How well do first-principles methods describe CsNbO(SO4)2 (Pnma)?

Volume. Calculations give 15.97 Å³/atom with DFT (r2SCAN). Measurements give 15.39 Å³/atom (diffraction).